DFT results

YAl2Ga2 (I4/mmm); GGA-PBEsol; volume 19.4 Å³ per atom
Pt5SiAs (P4/mmm); HSE; volume 15.4 Å³ per atom
LaScF6 (Fm-3m); GGA-PBEsol; volume 20.3 Å³ per atom
Cu2CdGeS2Se2 (Fmm2), biaxial ε_∥ = -2.4%, (001) plane; r²SCAN; volume 21.0 Å³ per atom
MgLuScIn (F-43m); SG4; volume 23.0 Å³ per atom
B4N2PAs (R3m), -0.5% uniaxial strain along [0001]; GGA-PBEsol; volume 9.1 Å³ per atom
ScTaIr2 (Pm); r²SCAN; volume 16.4 Å³ per atom
Na2MoOF5 (I4mm); BEEF-vdW; volume 16.3 Å³ per atom
LuScSe2 (R-3m); MS-B86bl; volume 21.5 Å³ per atom
SrYAgSe3 (Cmcm); PET-MAD-S 1.6+D3(BJ) (machine-learned potential); volume 25.2 Å³ per atom
NbW (Fd-3m); optPBE-vdW; volume 17.0 Å³ per atom
SrGeO2 (Pmmn); MACE-MPA-0 (machine-learned potential) (remark: doubtful: it relaxed to a cell whose proportions differ from the given one's by over 8%); volume 21.4 Å³ per atom
LaGa2Al4 (Cmmm); PET-OMAD-S (machine-learned potential); volume 18.8 Å³ per atom
BaAg3Sn (Fmm2); HSEsol; volume 25.4 Å³ per atom
ordered Cu2Sn0.5Ge0.5S3 (Cm), biaxial ε_∥ = +2%, (100) plane; GGA-PBEsol; volume 19.2 Å³ per atom
CsAcTeSe (R3m); AM05; volume 41.7 Å³ per atom
strontium dioxide (I4/mmm); MACE-MPA-0+D3(BJ) (machine-learned potential); volume 14.4 Å³ per atom [experiment: volume 13.76 Å³/atom (diffraction)]
BeOsSi (I4mm); r²SCAN; volume 11.3 Å³ per atom
Cr6Al2GaC3 (C2/m); GGA-PBEsol; volume 10.9 Å³ per atom
Ti4Bi2Sb5As (Amm2), +2.4% biaxial strain in the (010) plane; DFT-LDA; volume 21.4 Å³ per atom
WSe4 (P4/mcc); MACE-MPA-0 (machine-learned potential); volume 22.5 Å³ per atom
ScIr2RhB2 (Cmmm); PET-OMat-S (machine-learned potential); volume 12.9 Å³ per atom
ScGaAl3N5 (Imm2); r²SCAN; volume 11.4 Å³ per atom
Y2Pt2Ag (Immm); GGA-PBEsol; volume 20.7 Å³ per atom
Zr2N (P4_2/mnm); rev-vdW-DF2; volume 16.0 Å³ per atom
MoRuHg (I4mm); optB88-vdW; volume 17.4 Å³ per atom
LaAuZnSb2 (P3m1); r²SCAN; volume 27.9 Å³ per atom
SnZnSe2 (P6_3mc); r2SCAN+rVV10; volume 27.4 Å³ per atom
Ga3AlSbN3 (Pm); GGA-PBEsol; volume 15.6 Å³ per atom
KGaH2 (Cmcm); TM; volume 17.3 Å³ per atom
NaPt2Te3 (R-3m); PET-OMAD-S+D3(BJ) (machine-learned potential) (remark: doubtful: it relaxed to a cell whose proportions differ from the given one's by over 8%); volume 24.6 Å³ per atom
LaPd2Al (P6_3/mmc); r²SCAN; volume 20.8 Å³ per atom